rev-vdW-DF2 gives monoclinic NbS3 (No. 11) a ΔHf of -0.88 eV/atom.

r²SCAN predicts that BaAl2Ge2 (I4/mmm) has a ΔHf of -0.48 eV/atom.

r²SCAN gives hexagonal ScAs (No. 194) a ΔHf of -1.55 eV/atom. As measured, ScAs (NaCl structure, Fm-3m) has a formation enthalpy of -65.2 kcal/mol.

r2SCAN+rVV10 predicts that monoclinic BiSeI (No. 11) has a ΔHf of -0.47 eV/atom. Experiment gives BiSeI (Pnma) a formation enthalpy of -103 kJ/mol (at 298 K, by electromotive force measurements).

r²SCAN predicts that trigonal AlSiCN (No. 156) has a ΔHf of -0.93 eV/atom.

r2SCAN+rVV10 gives monoclinic TiNa2O3 (No. 14) a ΔHf of -2.68 eV/atom. When TiNa2O3 (phase not stated) is measured, the formation enthalpy is -1591.2 kJ/mol (298 K).

r²SCAN gives rhombohedral Ag4SrAs2 (No. 166) a ΔHf of -0.38 eV/atom.

r²SCAN predicts that Li2CaMgCl6 (C2/c) has a ΔHf of -2.28 eV/atom.

r2SCAN+rVV10 gives Cs2PdICl5 (I4mm) a ΔHf of -1.43 eV/atom.

HSE06+D3 gives hexagonal LiNaCO3 (No. 176) a ΔHf of -1.94 eV/atom.

r²SCAN gives rhombohedral LaCaH4F (No. 160) a ΔHf of -1.33 eV/atom.

r2SCAN+rVV10 predicts that monoclinic Cu3KSe2 (No. 12) has a ΔHf of -0.51 eV/atom.

r²SCAN predicts that B2 MgAg (Pm-3m) has a ΔHf of -0.21 eV/atom. In experiments on MgAg (Pm-3m), the formation enthalpy is -0.191 eV per atom (at 273 K, by solution calorimetry).

r²SCAN predicts that rhombohedral TlCs2H2 (No. 166) has a ΔHf of -0.20 eV/atom.

r2SCAN+rVV10 predicts that monoclinic Al2MgS4 (No. 12) has a ΔHf of -1.38 eV/atom.

r²SCAN gives rhombohedral HgSi2O4 (No. 166) a ΔHf of -2.53 eV/atom.

r²SCAN gives tetragonal Al2CdY (No. 123) a ΔHf of -0.36 eV/atom.

r2SCAN+rVV10 gives Rb2MgTe2 (Ibam) a ΔHf of -1.25 eV/atom.

r²SCAN predicts that monoclinic InNa2K3O4 (No. 14) has a ΔHf of -1.51 eV/atom.

r²SCAN gives NaSrP (Pnma) a ΔHf of -0.98 eV/atom.

r2SCAN+rVV10 gives monoclinic Cs3BAs2 (No. 15) a ΔHf of -0.56 eV/atom.

r2SCAN+rVV10 gives monoclinic Al4Li9 (No. 12) a ΔHf of -0.15 eV/atom.

r2SCAN+rVV10 gives orthorhombic BiAgI4 (No. 74) a ΔHf of -0.41 eV/atom.

r²SCAN gives tetragonal Cu10Ba5K3Te16 (No. 99) a ΔHf of -0.81 eV/atom.